Calculated properties

Compound	Symmetry	System	Theory	Remark	Result	expt.
Sc2CuGa	P4/mmm	-	SG4	-	enthalpy of formation -0.46 eV/atom	-
NaBO2	Cmc21	+3% uniaxial strain along [010], other dimensions held	HSE06+BSE	-	binding energy E_bind of the lowest momentum-direct exciton 1.384 eV; lowest optically allowed excitonic transition energy 4.494 eV; index of refraction at 589 nm (excitons included) 1.579	unstrained NaBO2 (R-3c): refractive index = 1.57 (at 589 nm, middle principal value)
Al5P2As2Sb	Imm2	at 2 GPa	M06-2X	-	calculated minimum vertical band gap 3.751 eV	-
Sc3Cu2Zn	P4/mmm	-	HSE06 hybrid DFT	-	cell volume per atom 17.9 Å^3/atom	-
filled β-cristobalite-type CsTaN2	Fd-3m	-	r2SCAN meta-GGA	-	enthalpy of formation -1.12 eV/atom	-
tetragonal HfAu₂	No. 139	-	DFT (PBEsol)	without LO-TO splitting	ω_max(Γ) 149 1/cm	-
tetragonal Li₂ZnF₄	No. 139	-	HSE06 hybrid DFT	-	calculated band gap 6.65 eV	-
Al4CuIr	I422	-	PET-OMAD-S (machine-learned potential)	-	cell volume per atom 15.0 Å^3/atom	-
triclinic AgCuIn₂Se₃S	No. 1	-	r2SCAN meta-GGA	-	enthalpy of formation -0.56 eV/atom	-
tetragonal AlGe₂Sb	No. 122	+1.6% biaxial strain in the (001) plane, other dimensions held	HISS	-	calculated minimum vertical band gap 1.067 eV; strain energy 6.004 meV/atom; half-trace of the in-plane stress tensor (compression negative) 2.227 GPa	-
tetragonal ZrAl₂Ga	No. 139	-	r2SCAN meta-GGA	-	N(E) within ~0.2 eV of EF 0.287 states/eV per atom; mean Fermi velocity ⟨vF⟩ 7.271 10⁵ m/s	-
monoclinic NaPS	No. 11	-	DFT (PBEsol)	-	enthalpy of formation -0.58 eV/atom	-
tetragonal MoCoNi₂Al₂	No. 139	-	r2SCAN meta-GGA	doubtful	Hill-averaged shear modulus GH 95.66 GPa; Hill-averaged Young's modulus 246.1 GPa; Γ-point frequency of the computational cell's topmost phonon branch 394.6 1/cm; MoNi₃Al₂–MoCo₃Al₂ mixing energy (P4/mmm endmembers as reference) -26.89 meV/atom; ν_VRH 0.286; isotropic aggregate VP 6.554 km s⁻¹	-
WC-type NbN	No. 187	-	r2SCAN meta-GGA	-	cell volume per atom 10.9 Å^3/atom	volume = 10.44 Å³/atom (diffraction)
rhombohedral LuCoH₆	No. 166	+2.25% biaxial strain in the (0001) plane	DD-RSH-CAM	-	calculated minimum vertical band gap 3.709 eV	-
YTiP2	R-3m	-	DFT (PBEsol)	-	cell volume per atom 18.1 Å^3/atom	-